First-principles data

## AlSbSiS (P3m1)
r²SCAN+D3(BJ) results
mass density: 3.414 g/cm3
average nearest-neighbour interatomic distance: 2.422 Å
unit-cell edge length a: 3.812 Å
lattice parameter c: 8.072 Å
mean distance between the antimony site and the 3 closest atoms: 2.546 Å

## orthorhombic Ag3PS4 (Pmn21), (001) plane strained biaxially by +0.5%
r²SCAN+D3(BJ)-ATM results
calculated band gap Eg: 1.60 eV
experiment: unstrained Ag3PS4 (Pmn21): optical gap 2.43 eV (at room temperature, by diffuse reflectance)

## triclinic ordered Si1.5Ge0.5N2O (P1)
r²SCAN+D3(BJ)-ATM results
mean clamped-ion dielectric constant: 3.520
isotropically averaged refractive index n(λ → ∞): 1.876

## orthorhombic SnO2 (Pbca), (001) plane strained biaxially by +1.5%
CAM-B3LYP results
remark: doubtful: this method may have relaxed the cell to another structure than the given one; without LO-TO splitting
highest optical phonon frequency at Γ: 739 1/cm
experiment: unstrained SnO2 (rutile, P42/mnm): highest zone-centre phonon 782 cm⁻¹ (single crystal, B2g)

## monoclinic ordered Cs0.5Rb0.5HS (Pm)
r2SCAN results
remark: doubtful
harmonic average of the effective mass of holes over crystal directions: 1.245 m0

## Co4Pd (Immm)
LDA results
remark: doubtful: it includes the strain energy of another functional's geometry
E_form: 0.11 eV/atom

## hexagonal Mn2N (P63/mmc), (0001) plane strained biaxially by +3.6%
OFR2 results
average volume per atom: 9.0 Å3/atom

## BaSrPt2Ge6 (Amm2)
r2SCAN results
unit-cell edge length a: 6.431 Å
lattice parameter b: 6.470 Å
lattice parameter c: 10.16 Å
mass density: 8.252 g/cm3
average nearest-neighbour interatomic distance: 2.685 Å
minimum first-shell coordination distance d_min of Ge: 2.507 Å

## monoclinic Bi2Ge2O7 (C2/m), at the lattice parameters of Bi2Si2O7
B3PW91 results
calculated smallest valence-to-conduction band gap at the same k-point: 3.509 eV

## hexagonal Ta4Cu3 (P6/mmm)
SevenNet-l3i5 (machine-learned potential) results
elastic constant C44: 47.05 GPa
Poisson's ratio (Voigt–Reuss–Hill average): 0.349
vL (polycrystal): 4.273 km/s
transverse sound velocity vt of the polycrystalline aggregate: 2.055 km/s
θD from the mean sound velocity: 276.6 K

## Y3Zr2TiN6 (C2/m)
r2SCAN results
average volume per atom: 12.7 Å3/atom

## tetragonal ordered Cd0.75Hg0.25TlCl (I-42m)
vdW-DF3-opt1 results
density of states within about 0.4 eV of the Fermi energy: 0.097 states/eV per atom